- In3Al4AsP6 [R3m]: r2SCAN hole mass (harmonic mean over directions) 0.276 m_e
- Ba2MnO6Te [P4/mmm, tetragonal]: r2SCAN+rVV10 volume 13.7 Å³/atom; vs observed: Ba2MnO6Te (Fm-3m): volume 13.82 Å³/atom (2 K, diffraction)
- Co3Pd5 [P4/mmm, tetragonal]: BEEF-vdW density of states within about 0.2 eV of the Fermi level 1.127 states/eV per atom, spin polarisation near the Fermi level -75.27 %, largest spin moment on one atom 2.049 μB
- C4H6N4O4 [R-3, rhombohedral], under an applied pressure of 2 GPa: r2SCAN+D4 volume 8.3 Å³/atom; vs observed: C4H6N4O4 (R-3) at ambient pressure: volume 9.41 Å³/atom (293 K, diffraction)
- AgF, 2D slab, in-plane ε_xx = ε_yy = -1%: r2SCAN energy relative to the unstrained cell 1.651 meV/atom, mean in-plane stress, positive in tension -0.636 N/m
- Co3CuHf2 [P6_3/mmc, hexagonal]: LDA density of states within about 0.4 eV of the Fermi level 1.203 states/eV per atom, largest spin moment on one atom 0.000 μB
- AgIn5S7Se [R3m, rhombohedral]: vdW-DF-cx density of states within about 0.4 eV of the Fermi level 0.246 states/eV per atom
- N7Nb4Ti3 [R-3m, rhombohedral]: PBEsol density of states within about 0.4 eV of the Fermi level 0.442 states/eV per atom